DFT results

With CHGNet 0.3.0 (machine-learned potential), we obtain for orthorhombic NiPtSi2 [No. 26] ((010) biaxial strain, ε = +0.8%) an energy relative to the unstrained cell of 0.758 meV/atom and a mean in-plane stress, positive in tension of 1.044 GPa.
With PET-OMAD-S (machine-learned potential), we obtain for ZrTi2MoSi8 [C222] a formation energy of -0.63 eV/atom.
Calculations on a 2D form of GaTe (under an in-plane biaxial strain of -0.75%) with DFT (PBE) yield a calculated band gap of 1.49 eV.
With DFT (PBE), we obtain for Sr3Al2Sn2 [Immm] (+4.5% biaxial strain in the (001) plane) a density of states within about 0.2 eV of the Fermi level of 0.323 states/eV per atom.
Measurements on unstrained Se2Si (Ibam) find a volume of 28.25 Å³/atom (diffraction). With rev-vdW-DF2, we obtain for orthorhombic Se2Si ((100) biaxial strain, ε = -0.5%) a volume of 27.4 Å³/atom.
Experiment gives AlAs (F-43m) a volume of 22.67 Å³/atom (diffraction). Calculations on AlAs with PET-OMat-S (machine-learned potential) yield a volume of 23.6 Å³/atom.
With DFT (PBE), we obtain for LuH2Cl [P6/mmm] a bulk modulus of 61 GPa.
Calculations on monoclinic I4Zr [No. 15] ((001) biaxial strain, ε = -0.75%) with PBE0@PBE yield a calculated smallest direct gap of 3.537 eV.